At the optB86b-vdW level, FrCsAt2 in P4/mmm (+0.8% biaxial strain in the (001) plane) shows an atomic volume of 51.5 Å³ per atom.
According to HSEsol, Al2B2P3As in P3m1 has a calculated direct band gap of 0.987 eV.
At the BEEF-vdW level, MgLa2O4 in Imma shows a me* of 0.50 m0.
According to PET-OMat-S (machine-learned potential), hexagonal CuS in P63mc (under biaxial strain of +1.2% in the (0001) plane) has an atomic volume of 17.8 Å³ per atom. Measurements on unstrained CuS (P63/mmc) find a volume of 17.04 Å³/atom (diffraction).
According to HSE06, orthorhombic Rb3K3Hg3Te2Se in Imm2 (at a pressure of 1 GPa) has a calculated direct band gap of 2.508 eV.
According to optB88-vdW, tetragonal Ba2HFBr2 in P-4m2 (remark: without LO-TO splitting) has a highest-frequency Γ mode without LO–TO splitting of 830 cm-1.
According to N12, tetragonal Hf2CuGe in P4/mmm has a D(E) averaged from about 0.2 eV below to about 0.2 eV above EF of 0.704 states/eV per atom and an average Fermi velocity of 3.319 10⁵ m/s.
According to HSE06, orthorhombic MoIr in Amm2 has a calculated E_gap of 0.00 eV. Measurements on MoIr (Pmma) find a band gap of 0 eV (a metal, no gap).
At the vdW-DF2 level, fluorite-type NiSi2 (+3% uniaxial deformation along [110]) shows an atomic volume of 14.9 Å³ per atom. Experimentally, unstrained NiSi2 (Fm-3m) has a volume of 13.17 Å³/atom (diffraction).
According to PET-OMAD-S (machine-learned potential), tetragonal BeZnSn2As4 in I-42m (remark: without LO-TO splitting) has a highest-frequency Γ mode without LO–TO splitting of 496 cm-1.
According to PBEsol, tetragonal MnCo2CuN in P4/mmm has a bulk modulus K of 206 GPa.
According to r2SCAN, hexagonal Hf2TiMnAl3 in P6mm (remark: doubtful) has a D(E) averaged from about 0.2 eV below to about 0.2 eV above EF of 0.468 states/eV per atom, a spin polarisation of the electronic states near the Fermi level of 39.85 % and a largest single-site spin moment (m_max) of 3.416 μB.